Calculated properties

- SrAuIn (P-1): AM05 cell volume per atom 26.0 Å^3/atom
- Al2ZnCuAu2Hf2 (P-4m2): GAM cell volume per atom 17.2 Å^3/atom
- Cs5AuCl4 (I4/mmm): GGA-PBEsol cell volume per atom 41.7 Å^3/atom
- Si4CGe3 (P-4m2): GGA-PBEsol cell volume per atom 18.0 Å^3/atom
- Zn2Mg3Se2Te3 (R3m), +2% biaxial strain in the (10-10) plane: BLYP cell volume per atom 32.5 Å^3/atom
- HfY2N3 (I4/mmm): HISS cell volume per atom 13.3 Å^3/atom
- AlInSc2N4 (R-3m): GGA-PBEsol cell volume per atom 10.8 Å^3/atom
- CdZnMg2Te4 (Pm): AM05 cell volume per atom 33.3 Å^3/atom
- SnZn2Al3 (P4/mmm): GGA-PBEsol cell volume per atom 17.5 Å^3/atom
- ScInAl2N4 (R3m): r²SCAN cell volume per atom 10.2 Å^3/atom
- MgCoSb (F-43m): MACE-MPA-0 (machine-learned potential) cell volume per atom 18.7 Å^3/atom
- BaPtAu4 (Cmmm), at 1 GPa: SevenNet-0 (machine-learned potential) cell volume per atom 22.2 Å^3/atom
- TlPS3 (Immm): HSE cell volume per atom 26.9 Å^3/atom; vs observed: volume 24.65 Å³/atom (diffraction)
- CuNaC2 (P4/mmm): GGA-PBEsol cell volume per atom 17.0 Å^3/atom
- Al5In2As4P3 (R3m): r²SCAN cell volume per atom 23.3 Å^3/atom
- InAlPAs (Pmm2): BEEF-vdW cell volume per atom 25.0 Å^3/atom
- VNb3 (Cmcm): r²SCAN cell volume per atom 16.9 Å^3/atom
- AlGa5N2P4 (P3m1), -1.6% biaxial strain in the (11-20) plane: GGA-PBEsol cell volume per atom 16.8 Å^3/atom
- GdOF (R-3m): r²SCAN cell volume per atom 13.8 Å^3/atom
- Na3Fr2Cl5 (C2/m): r²SCAN cell volume per atom 31.2 Å^3/atom
- Rb2K2NaF5 (C2/m): r²SCAN cell volume per atom 18.8 Å^3/atom
- Al2Ga3P3Se3 (Pm): rSCAN cell volume per atom 22.5 Å^3/atom
- Pb4ZnS4Se (R3m): GGA-PBEsol cell volume per atom 24.1 Å^3/atom
- In4AlPAs4 (R3m), -3% uniaxial strain along [11-20]: LDA cell volume per atom 25.5 Å^3/atom
- ZnMgLi2As2 (P-4m2): PET-OMAD-S (machine-learned potential) cell volume per atom 18.2 Å^3/atom
- Zr4CoAg (P4/mmm): r²SCAN+rVV10 cell volume per atom 19.8 Å^3/atom
- NiTiZr2 (P4/mmm): HSE cell volume per atom 18.1 Å^3/atom
- AlGaScN3 (I4mm), +0.8% uniaxial strain along [001]: r²SCAN cell volume per atom 9.9 Å^3/atom
- BaSr2ZrAl2O9 (P-3m1): HSE12+SOC cell volume per atom 12.2 Å^3/atom
- RuMoGe (P-6m2): GGA-PBEsol cell volume per atom 14.3 Å^3/atom
- HgZn3Ti4 (I4/mmm): BEEF-vdW cell volume per atom 16.7 Å^3/atom
- antiferroelectric NaCN (Pmmn): vdW-DF3-opt1 cell volume per atom 15.4 Å^3/atom